Crystal & Space group & System & Method & Remark & Result & measured \\
\hline
Ge1 O4 Ti1 & I$\bar{4}$m2 & - & r2SCAN, of the electrons alone, at long wavelengths & - & optical refractive index 2.208; birefringence δ 0.024 & - \\
Zr5NiBi3 & P63/mcm & - & PBEsol, quasi-harmonic to first order & - & PBEsol coefficient of linear thermal expansion (CLTE) at 300 K, averaged over the three axes 10.8 ppm/°C; average α$_{L}$ (PBEsol, 300–1000 K) 11.3 ppm/°C; GGA-PBEsol mean Grüneisen coefficient at 300 K 1.90; PBEsol temperature derivative of pressure at constant volume at 300 K 3.63 MPa/K & - \\
Ba1 Ca1 Sn1 & Pnma & - & r2SCAN+rVV10 & - & electron effective mass 0.30 m_e & - \\
β-MgAgSb & - & - & DFT-r2SCAN & - & net spin moment 0.00 μ_B/atom & - \\
Bi1 Br1 S1 & Pnma & - & PBE+D3 & - & E$_{f}$ -0.55 eV per atom & formation enthalpy -168.2 kJ/mol (powder, 298 K, decomposition pressure measurements) \\
Ca1 N1 O2 Ta1 & Pmc2$_{1}$ & - & DFT-r2SCAN & - & electronic dielectric constant 6.11; min ω$_{opt}$(Γ) 81 cm-1; highest phonon frequency at Γ with the non-analytical term correction 1005 cm-1; combined spectral width of the hyperbolic regions 662 cm-1; lowest IR-active phonon frequency 105 cm-1 & - \\
Bi1 Li1 Sr1 & P4/nmm & - & PBEsol, quasi-harmonic to first order & - & PBEsol coefficient of linear thermal expansion (CLTE) at 300 K, averaged over the three axes 20.1 ppm/°C; GGA-PBEsol mean Grüneisen coefficient at 300 K 1.36 & - \\
Al1 La2 & P6$_{3}$/mmc & - & DFT-r2SCAN & - & volume 30.6 A^3/atom & - \\
Ge2 Pd1 S2 Se2 & P2/m & - & r2SCAN+rVV10 & - & density 4.83 g cm⁻³; energy relative to the most stable decomposition products 38 meV/atom; cohesive energy (E$_{coh}$) 3.80 eV per atom & - \\
K3 Na3 Sb2 & P2$_{1}$/m & - & r2SCAN+rVV10 & - & E$_{f}$ -0.56 eV per atom & - \\
Ag1 Nb1 S2 & P6$_{3}$/mmc & - & r2SCAN+rVV10 & - & E$_{f}$ -0.88 eV per atom & - \\
Li2 O4 W1 & P$\bar{1}$ & - & DFT-r2SCAN & - & energy relative to the most stable decomposition products 47 meV/atom & - \\
NbWO2F6 & Cm & - & r2SCAN+rVV10 & - & density 4.78 g cm⁻³; energy relative to the most stable decomposition products 100 meV/atom; cohesive energy (E$_{coh}$) 5.52 eV per atom; total density of states (TDOS) at E$_{F}$ 0.15 per eV per atom & - \\
Br3 Rb1 & I4/mcm & - & DD-r2SCANH with spin-orbit coupling & - & smallest vertical gap relative to the band gap E$_{g}$, both from DD-r2SCANH 0.00 eV & - \\
F1 Rb3 Te1 & Pm$\bar{3}$m & - & DFT-HSE06 & - & calculated energy gap 3.03 eV & - \\
Ge1 Pt1 S1 & P2$_{1}$3 & - & DFT-r2SCAN & - & ε$_{s}$ 22.0 & - \\
Ga3 I12 Li1 Na2 & P2$_{1}$2$_{1}$2$_{1}$ & - & r2SCAN+rVV10 & - & volume 38.4 A^3/atom & - \\
Li1 O6 Sb1 Te1 & R3 & - & DFT-r2SCAN & - & electron density-of-states effective mass 0.54 m_e; smallest principal value of the conduction-band effective mass tensor 0.43 m_e; electron effective mass in the heaviest direction 0.64 m_e; hole DOS mass 10.78 m_e; smallest principal effective mass of holes 3.07 m_e; effective hole mass m$_{h}$* along the direction of largest mass 4.99 m_e & - \\
Cl3 Li1 Ra1 & I4/mcm & - & DFT-r2SCAN & - & density 4.62 g cm⁻³; cohesive energy (E$_{coh}$) 3.94 eV per atom & - \\
Cu1 S2 Y1 & P2$_{1}$2$_{1}$2$_{1}$ & - & DFT-r2SCAN & - & effective hole mass m$_{h}$* along the direction of largest mass 3.93 m_e; separation ΔE between the top valence band and the next lower band at the hole band edge 0.14 eV; smallest splitting between the lowest and next conduction bands near the conduction band minimum 0.21 eV; minimum energy spacing between the highest and second-highest valence bands near the band edge 0.00 eV; mean effective mass m* of the heavier charge carrier 1.43 m_e & - \\
BaAu2Si2 & I4/mmm & - & DFT-PBEsol & - & average linear CTE at 300 K from full quasi-harmonic PBEsol calculations 18.5 ppm/°C; proportion of the expansion from γ > 0 modes offset by γ < 0 modes at 300 K in PBEsol 0.0 % & - \\
Br4 K1 Sb1 & Pnna & gap: HSE06, wavelength: 589, thickness: 500 & r2SCAN with spin-orbit coupling, by independent particles and with the shift to HSE06's gap, at 589 nm & - & refractive index at 589 nm including spin-orbit coupling (for photon energies below the direct gap) 2.22; birefringence at 589 nm (if below the direct band gap, with SOC) 0.113 & - \\
Ca1 Rh6 Si4 & P$\bar{6}$m2 & - & DFT-r2SCAN & - & net spin moment 0.00 μ_B/atom & - \\
Al1 Ge1 Te3 & C2/m & - & r2SCAN+D4 & - & volume 30.2 A^3/atom & - \\
Br5 K2 Nb1 O1 & P4mm & - & r2SCAN+rVV10 & - & E$_{f}$ -1.65 eV per atom & - \\
Li1 O6 Pa1 Te1 & P312 & - & the learned potential PET-MAD, at its own relaxed structure and not DFT's & - & V$_{0}$ (MLIP-relaxed structure) 13.75 A^3/atom; formation energy from a machine learning potential at its own optimized geometries -2.209 eV per atom; energy relative to competing phases from a machine-learning potential at its own optimized geometries 192 meV/atom & - \\
Ga2 P4 Zn1 & P2$_{1}$ & temperature: 300, carriers: holes, doping: 19 & r2SCAN's bands with HSE06's correction to the gap (with spin-orbit coupling) & - & calculated band gap in the presence of spin-orbit coupling 2.08 eV & - \\
defect stannite CdIn$_{2}$Te$_{4}$ & - & - & r2SCAN+rVV10 & - & volume 35.1 A^3/atom & CdIn2Te4 (I-4): volume 34.10 Å³/atom (diffraction) \\
φ-AgIn$_{2}$ & I4/mcm & - & PBEsol with the coupling to phonons & - & Sommerfeld coefficient 4.30 mJ/(mol K²) & - \\
Dy1 Na1 O6 Ti2 & Pmc2$_{1}$ & - & DFT-r2SCAN & - & volume 11.0 A^3/atom & - \\
C1 O3 Rb2 & P6$_{3}$/mmc & - & DFT-r2SCAN & - & net spin moment 0.00 μ_B/atom & - \\
Nd2 O6 W1 & P2$_{1}$2$_{1}$2$_{1}$ & - & DFT-r2SCAN & 4f moments left out & net spin moment 0.00 μ_B/atom & - \\